At the DFT (LDA) level, 3R-MoS₂ shows a formation energy of -1.10 eV per atom. In the lab, MoS2 (P63/mmc) shows a formation enthalpy of -276 kJ/mol, or -0.952 eV per atom.